Calculated properties

We ran GGA-PBE on cubic Ba2Ru in Fm-3m and found that its average volume per atom is 35.0 Å³ per atom.
When Sr2SiSe4 in P21 is calculated with r²SCAN+rVV10, the average volume per atom is 27.7 Å³ per atom.
When tetragonal K2Na2Ca3H10 in I4/mmm is calculated with r²SCAN, the average volume per atom is 17.0 Å³ per atom.
We ran r²SCAN on tetragonal Hg1201 in P4/mmm and found that its average volume per atom is 18.2 Å³ per atom.
We ran r²SCAN on tetragonal Zr3PbH5 in P4/nmm and found that its average volume per atom is 12.5 Å³ per atom.
When anatase-type SnO2 in I41/amd is calculated with r²SCAN, the average volume per atom is 13.6 Å³ per atom. In experiments on SnO2 (P42/mnm), the volume is 11.92 Å³/atom (diffraction).
We ran r²SCAN on tetragonal LiGaSi2N4 in I-42m and found that its average volume per atom is 9.8 Å³ per atom.
When orthorhombic Cs3YAs2 in Ibam is calculated with r²SCAN+rVV10, the average volume per atom is 42.2 Å³ per atom.
We ran r²SCAN on TlYO3 in R-3 and found that its average volume per atom is 14.5 Å³ per atom.
We ran r²SCAN on rhombohedral Ni4GaGe3 in R3 and found that its average volume per atom is 12.5 Å³ per atom.
We ran r²SCAN on trigonal GaRh3Te6 in P-31m and found that its average volume per atom is 23.8 Å³ per atom.
When rhombohedral AlRhF6 in R-3 is calculated with r²SCAN, the average volume per atom is 11.1 Å³ per atom.
When tetragonal ThPd2 in I4/mmm is calculated with r²SCAN, the average volume per atom is 20.9 Å³ per atom.
When tetragonal KHf3Sb2 in P4/mmm is calculated with r²SCAN+rVV10, the average volume per atom is 25.9 Å³ per atom.
When YPt2Sn in P63/mmc is calculated with r²SCAN, the average volume per atom is 20.2 Å³ per atom.
We ran r²SCAN on tetragonal Ba2CuHgO5 in P4/mmm and found that its average volume per atom is 15.3 Å³ per atom.
We ran r²SCAN on trigonal Mg2PoTe in P3m1 and found that its average volume per atom is 35.3 Å³ per atom.
We ran r²SCAN on orthorhombic SmCoGe2 in Cmcm and found that its average volume per atom is 18.0 Å³ per atom.
When La2GdLuO6 in P21/c is calculated with r²SCAN, the average volume per atom is 15.2 Å³ per atom.
We ran r²SCAN on Eu2SF2 in P-3m1 and found that its average volume per atom is 20.0 Å³ per atom.
When KNaBa2V2O8 in P-3m1 is calculated with r²SCAN, the average volume per atom is 16.1 Å³ per atom.
When tetragonal Ba7Bi3O2 in I4/mmm is calculated with GGA-PBE, the average volume per atom is 36.2 Å³ per atom.
When tetragonal ZrAsS in P4/nmm is calculated with r²SCAN+rVV10, the average volume per atom is 18.2 Å³ per atom.
When monoclinic Sr3PO4N in Cc is calculated with r²SCAN, the average volume per atom is 14.2 Å³ per atom.
When trigonal TlHfS2 in P3m1 is calculated with r²SCAN+rVV10, the average volume per atom is 24.3 Å³ per atom.
When rhombohedral Ba2SrPt2 in R-3 is calculated with r²SCAN, the average volume per atom is 32.7 Å³ per atom.
We ran r²SCAN+rVV10 on RbSnBr3 in Cmc21 and found that its average volume per atom is 34.4 Å³ per atom.
We ran r²SCAN+rVV10 on hexagonal ordered Ga0.75Al0.25Sb0.25As0.75 in P6_3mc and found that its average volume per atom is 24.0 Å³ per atom.
When Ca4Cu3P3 in R3m is calculated with r²SCAN, the average volume per atom is 21.0 Å³ per atom.
When hexagonal RuOs3B4 in P-6m2 is calculated with r²SCAN, the average volume per atom is 10.2 Å³ per atom.
When NaSrBi in P4/nmm is calculated with r²SCAN, the average volume per atom is 34.0 Å³ per atom.
We ran r²SCAN+rVV10 on CaPtF6 in R-3 and found that its average volume per atom is 13.9 Å³ per atom. Experiment gives it a volume of 14.64 Å³/atom (diffraction).